Computed values

La<sub>2</sub>Ni<sub>2</sub>SnSiAs<sub>2</sub> (P4mm, tetragonal) was studied in PET-OMat-S (machine-learned potential), where its formation enthalpy equals -0.83 eV/atom.
Within MS2, K2LiAgPbO4 (Cm) (remark: doubtful: it includes the strain energy of another functional's geometry) is found to have a formation enthalpy of -1.17 eV/atom.
Within r2SCAN+rVV10, ZrHfSe<sub>2</sub>Te<sub>2</sub> (P2/m, monoclinic) is found to have a cell parameter a of 6.592 Å, a b-axis lattice constant of 3.873 Å, a unit cell dimension c of 6.688 Å, a density of 6.651 g/cm³, an average distance from each atom to its closest neighbor of 2.744 Å and a β (conventional cell) of 93.16 degrees.
Within BEEF-vdW, Pb<sub>2</sub>CaNSb (P4/mmm, tetragonal) is found to have a DOS near E<sub>F</sub> (about ±0.2 eV) of 0.349 states/eV per atom.
Within SCAN, Pb3SnSe3Te (Amm2) is found to have a volume of 29.8 A^3/atom.
BaCaIr<sub>3</sub>Rh (R-3m, rhombohedral) was studied in PET-MAD-S 1.6 (machine-learned potential), where its formation enthalpy equals -0.29 eV/atom.
MoW<sub>3</sub>S<sub>3</sub>Se<sub>5</sub> (P3m1, trigonal) was studied in HSE06+D3(BJ) (remark: doubtful), where its calculated E<sub>g</sub>^dir equals 0.634 eV.
CuF3 (C2/m) was studied in MACE-MPA-0+D3(BJ) (machine-learned potential), where its volume equals 12.9 A^3/atom.
Within LDA, ReWSe4 (P-3m1) (at 6 GPa) is found to have a DOS near E<sub>F</sub> (about ±0.4 eV) of 0.485 states/eV per atom.
ZnSe (P4<sub>2</sub>/mnm, tetragonal) (-0.75% biaxial strain in the (100) plane) was studied in r2SCAN, where its average electron effective mass equals 0.14 m₀. In experiments on unstrained ZnSe (phase not stated), the electron mass is 0.16 m_e (4.2 K, photoluminescence).
Within SCAN, SnPbMg<sub>2</sub>Se<sub>2</sub>Te<sub>2</sub> (P3m1, trigonal) (-3% biaxial strain in the (0001) plane) is found to have a reciprocal of the direction-averaged inverse hole effective mass of 0.476 m₀, a median energy of optical excitations of 3.981 eV, a total energy per atom referenced to zero strain of 13.76 meV per atom and an average in-plane normal stress (+ tensile, − compressive) of -2.372 GPa.
Within HSE06+D3, C<sub>2</sub>MgN<sub>2</sub>Se<sub>2</sub> (P2<sub>1</sub>/c, monoclinic) (at 4.5 GPa) is found to have a calculated E<sub>g</sub>^dir of 3.673 eV.
Within DD-r2SCANH, PbH<sub>4</sub> (C2/c, monoclinic) (at 1 GPa) is found to have a calculated bandgap energy of 6.19 eV.
Pt6ZnSb (P4/mmm) (+2.4% biaxial strain in the (001) plane) was studied in PBEsol, where its volume equals 15.6 A^3/atom.
Within SCAN, Ag3NbSe3Te (R3m) is found to have a reciprocal of the direction-averaged inverse hole effective mass of 0.596 m₀.
Within SOGGA11, MgScSn<sub>6</sub> (P4/mmm, tetragonal) is found to have a calculated bandgap energy of 0.00 eV.
MnFe<sub>3</sub>Pd<sub>3</sub>Ni (Pmm2, orthorhombic) (at 4 GPa) was studied in PBEsol, where its DOS near E<sub>F</sub> (about ±0.2 eV) equals 0.703 states/eV per atom, its near-E<sub>F</sub> spin polarization equals -50.79 % and its largest local magnetic moment (spin contribution) equals 3.364 Bohr magnetons.
Ga4Se3S (P1) (Cm order with 39% unlike pairs) was studied in PET-OMat-S+D3(BJ) (machine-learned potential), where its volume equals 23.7 A^3/atom.
Ni<sub>2</sub>GeO<sub>4</sub> (Fd-3m, cubic) was studied in HSE06, where its photon energy at which the absorption coefficient reaches 10 μm⁻¹ equals 5.237 eV, its R(589 nm) equals 10.06 %, its refractive index n (λ = 589 nm) equals 1.929, its optical extinction coefficient at a wavelength of 589 nm equals 0.000, its refractive index n (λ = 193 nm) equals 2.140 and its optical extinction coefficient at a wavelength of 193 nm equals 0.490.
Within PBEsol+D3, C<sub>16</sub>F<sub>8</sub>I<sub>2</sub> (P2<sub>1</sub>/c, monoclinic) (at 6 GPa) is found to have a calculated bandgap energy of 1.91 eV.
Within PET-OMat-S (machine-learned potential), CaPd<sub>3</sub>Ge (Imma, orthorhombic) (remark: without LO-TO splitting) is found to have a highest optical phonon frequency at Γ of 278 cm-1.
C12H10Cl2ZnN2O4 (P-1) was studied in rVV10, where its volume equals 10.4 A^3/atom.
CsCdCl<sub>2</sub>Br (P4/mmm, tetragonal) was studied in HSE06, where its calculated bandgap energy equals 2.54 eV.
MgTiPt<sub>4</sub>Ga<sub>2</sub> (Amm2, orthorhombic) was studied in MACE-MPA-0 (machine-learned potential), where its G<sub>H</sub> equals 39.83 GPa, its Young's modulus (Voigt–Reuss–Hill average) equals 109.1 GPa, its Hill-averaged Poisson ratio equals 0.370, its polycrystalline longitudinal elastic wave velocity v<sub>l</sub> equals 3.843 km s⁻¹, its v<sub>t</sub> (polycrystal) equals 1.745 km s⁻¹ and its θ<sub>D</sub> from elastic constants equals 233.7 K.
Within rVV10, CmPd<sub>3</sub> (Pm-3m, cubic) is found to have a DOS near E<sub>F</sub> (about ±0.4 eV) of 0.554 states/eV per atom and a largest local magnetic moment (spin contribution) of 6.693 Bohr magnetons.
Within r2SCAN, TiCo<sub>7</sub> (P-6m2, hexagonal) (+0.75% biaxial strain in the (0001) plane) (remark: doubtful) is found to have a calculated bandgap energy of 0.00 eV.
Cs<sub>3</sub>RhF<sub>6</sub> (C2/m, monoclinic) (+1% uniaxial strain along [010]) was studied in mBJ, where its calculated bandgap energy equals 3.87 eV.
Within PBEsol, ReFe<sub>2</sub>Si<sub>3</sub> (Cmmm, orthorhombic) (on the lattice of MnFe2Si3) is found to have an average distance from each atom to its closest neighbor of 2.355 Å and an average distance from the Re site to its 10 nearest neighbors of 2.430 Å.
Within HSE06, MnSiN<sub>2</sub> (P6<sub>3</sub>/mmc, hexagonal) (remark: not the ground state) is found to have a volume of 10.0 A^3/atom. Measurements on MnSiN2 (Pna21) find a volume of 10.89 Å³/atom (diffraction).
Within r2SCAN, Mg<sub>3</sub>Zr<sub>4</sub>Al (P4/mmm, tetragonal) is found to have a C33 of 93.80 GPa, a C44 of 66.70 GPa and a Hill-averaged Poisson ratio of 0.337.
Mn<sub>2</sub>Mo<sub>3</sub>Pt<sub>2</sub>Ni<sub>3</sub> (P4/mmm, tetragonal) (+2% biaxial strain in the (110) plane) was studied in BEEF-vdW, where its DOS near E<sub>F</sub> (about ±0.2 eV) equals 0.838 states/eV per atom, its near-E<sub>F</sub> spin polarization equals -6.83 % and its largest local magnetic moment (spin contribution) equals 3.472 Bohr magnetons.
Within LDA, UCo<sub>2</sub>Ge<sub>2</sub> (P4/mmm, tetragonal) is found to have a calculated bandgap energy of 0.00 eV. When UCo2Ge2 (HT modification, P4/nmm) is measured, the band gap is 0 eV (a metal, no gap).